formula, space group, functional, remark, computed band gap [eV], observed
FeB2, Pmmn, DFT (PBEsol), -, 0.00, -
Al2Zr5O13, P2/m, r2SCANh, -, 4.76, -
hexagonal CuLiSeSn2Te2, P6_3mc, hybrid DFT (HSE06), -, 0.83, -
monoclinic Al3Te5, P2_1/c, DFT (r2SCAN), -, 0.61, -
triclinic F16K7NaNb8O16, P1, r2SCANh, -, 4.33, -
(CO2)(BF3)2, P-1, hybrid DFT (HSE06), -, 9.40, -
orthorhombic BiO5RbSr2, Immm, hybrid DFT (HSE06), -, 2.80, -
monoclinic Ag2Bi4O10W, Pc, hybrid DFT (HSE06), -, 2.29, -
cubic AlS8Zr4, F-43m, r2SCAN+rVV10, -, 0.00, -
hexagonal H7LiMg2Ru, P6_3/mmc, hybrid DFT (HSE06), -, 4.55, -
orthorhombic AlAsO4, Cmmm, hybrid DFT (HSE06), -, 3.58, -
tetragonal CaLaN4NbZn, I-4, hybrid DFT (HSE06), -, 3.21, -
hexagonal MoS2Se2W, P-6m2, DD-RSH-CAM with spin-orbit coupling, -, 0.69, "MoS2Se2W (alloy, P63/mmc): optical gap = 1.74 eV (nanostructure, UV-Vis absorbance)"
monoclinic CsI2LuO3Se, P2_1/m, hybrid DFT (HSE06), -, 4.97, -
Ag2Zn2GeSiTe6, P21, an optimally tuned hybrid with spin-orbit coupling, -, 1.98, -
cubic AuScSi, F-43m, DFT (r2SCAN), without spin-orbit coupling, 0.15, -